r2SCAN run on ZrMoN (space group P4/nmm), -1% uniaxial strain along [110] finished: volume per atom = 13.4 Å3/atom
LDA run on tetragonal Rb2ZnGeSe4 (space group I-42m) finished: volume per atom = 26.1 Å3/atom
EAM (force field) run on hexagonal ZrAgCu (space group P-6m2) finished: volume per atom = 17.4 Å3/atom
PBEsol+D3(BJ) run on rhombohedral MgHg4S4Se (space group R3m), +1.6% equibiaxial strain in (0001) finished: volume per atom = 25.4 Å3/atom
r2SCAN+D3(BJ) run on monoclinic Sr3Al2As4 (space group C2/c), pressure: 1.5 GPa finished: volume per atom = 25.8 Å3/atom
MACE-MPA-0 (machine-learned potential) run on orthorhombic Y2Cu2Ga (space group Cmmm) finished: volume per atom = 20.3 Å3/atom
r2SCAN run on Zr2Ta5NbO12 (space group P1) finished: volume per atom = 14.0 Å3/atom
PET-MAD-S 1.6 (machine-learned potential) run on orthorhombic Ti2Ru2C3N (space group Cmmm) finished: volume per atom = 10.1 Å3/atom
r2SCAN run on K2PbZnF6 (space group Fm-3m) finished: volume per atom = 17.0 Å3/atom
PBEsol run on monoclinic Ba2Sc2O5 (space group C2/m) finished: volume per atom = 16.1 Å3/atom
PET-MAD-S 1.6 (machine-learned potential) run on Zr3Sn (space group Pmmn) finished: volume per atom = 22.4 Å3/atom; vs measured: Zr3Sn (Pm-3n): volume = 22.31 Å³/atom (diffraction)
mBEEF run on TiMoRu3Ir3 (space group P4mm) finished: volume per atom = 13.8 Å3/atom
r2SCAN run on Na2Bi2O2SSe (space group P4mm), -1.5% uniaxial strain along [001] finished: volume per atom = 19.0 Å3/atom
PBEsol run on ZnSe (space group R3m), -1% biaxial strain in the (0001) plane finished: volume per atom = 22.1 Å3/atom; vs measured: unstrained ZnSe (F-43m): volume = 22.55 Å³/atom (diffraction)
r2SCAN run on cubic Nb3Ru (space group Fm-3m) finished: volume per atom = 16.6 Å3/atom
WC run on rhombohedral SrLa2SnO6 (space group R-3), [11-20] axis strained uniaxially by -4.5% finished: volume per atom = 15.4 Å3/atom
PBEsol run on AgAlS2 (space group P3m1) finished: volume per atom = 17.9 Å3/atom; vs measured: volume = 18.14 Å³/atom (diffraction)
HSE06 run on hexagonal SrIrAs (space group P6_3/mmc) finished: volume per atom = 23.2 Å3/atom
r2SCAN run on zinc-blende MgTe, [001] axis strained uniaxially by +0.8% finished: volume per atom = 33.8 Å3/atom; vs measured: unstrained MgTe (P63mc): volume = 33.00 Å³/atom (diffraction)
HSE06 run on tetragonal V2Sn (space group I4/mmm), pressure: 3 GPa finished: volume per atom = 15.2 Å3/atom
r2SCAN run on NiAs-type IrSn, +1.5% equibiaxial strain in (11-20) finished: volume per atom = 19.6 Å3/atom; vs measured: unstrained IrSn (P63/mmc): volume = 19.05 Å³/atom (diffraction)
r2SCAN run on orthorhombic perovskite BiInO3 (space group Pna2_1) finished: volume per atom = 14.1 Å3/atom; vs measured: volume = 13.99 Å³/atom (diffraction)
PBEsol run on monoclinic Al3Ga2Sb2As3 (space group Cm), +1% equibiaxial strain in (001) finished: volume per atom = 25.3 Å3/atom
PBEsol run on cubic Mg2Pt6B (space group Fm-3m) finished: volume per atom = 14.5 Å3/atom